DFT results

Task: estimate the GFN1-xTB (tight binding) result for ordered AlP$_{0.5}$As$_{0.5}$ [P-4m2, No. 115] (uniaxial [110] strain of -1%).
Answer: volume per atom 21 A^3/atom

Task: estimate the optB86b-vdW result for GePb$_{3}$C$_{3}$Sn [P3m1, No. 156].
Answer: volume per atom 22 A^3/atom

Q: What does r²SCAN give for VPd3 [Fmmm]?
A: The electronic DOS in a window of about ±0.4 eV centered on the Fermi energy is 0.853 states/eV per atom and the maximum atom-resolved spin moment is 1.637 μB.

Q: What does WC give for a sheet of TaS$_{2}$ (in-plane strain: +1.5%, biaxial)?
A: The work function φ is 6.0 eV.

Q: What does GGA-PBEsol give for In$_{3}$P$_{2}$Sb [P3m1, No. 156] (biaxial ε$_{∥}$ = -1%, (0001) plane)?
A: The volume per atom is 28 A^3/atom.

In the lab, unstrained Cd0.5Ca0.5O (alloy, Fm-3m) shows an optical gap of 2.83 eV.
Task: estimate the HSE06@PBE result for CaCdO$_{2}$ [P4/mmm, No. 123] (biaxial ε$_{∥}$ = +1.2%, (001) plane).
Answer: theoretical band gap E$_{g}$ 1.6 eV

Q: What does GGA-PBEsol give for PbSrTi$_{2}$O$_{6}$ [P4mm, No. 99] (uniaxial [110] strain of +1.5%)?
A: The electron effective mass is 0.63 m_e.

Q: What does PET-OMAD-S (machine-learned potential) give for Ge5Si7 [Pmm2]?
A: The compression modulus is 79 GPa.

Q: What does RPBE+D3 give for AlBN$_{2}$ [P-4m2, No. 115] (biaxial ε$_{∥}$ = -1%, (110) plane)?
A: The directionally averaged hole effective mass (harmonic mean) is 0.723 m_e.

Q: What does GGA-PBE give for WMo [R3] (+0.5% uniaxial strain along [1-100])?
A: The volume per atom is 16 A^3/atom.

Experiment gives unstrained TiO2 (anatase, I41/amd) a hole mass of 0.8 m_e.
Q: What does GGA-PBEsol give for TiO$_{2}$ [Fm-3m, No. 225] (with the lattice vectors of HfO$_{2}$)?
A: The directionally averaged hole effective mass (harmonic mean) is 0.566 m_e.

In experiments on unstrained Mo2B (CuAl2 type, I4/mcm), a = 5.543, c = 4.735 Å. In experiments on unstrained Mo2B (I4/mcm), the density is 9.3 g/cm³.
Q: What does r²SCAN give for tetragonal Mo$_{2}$B (biaxial ε$_{∥}$ = +1%, (001) plane)?
A: The a-axis lattice constant is 5.601 Å, the length of lattice vector c is 4.715 Å, the D$_{calc}$ is 9.103 g/cm3, the average nearest-neighbor distance is 2.380 Å, the distance from molybdenum to the closest atom in its first coordination shell is 2.391 Å and the distance from Mo to its farthest first-shell neighbor is 3.027 Å.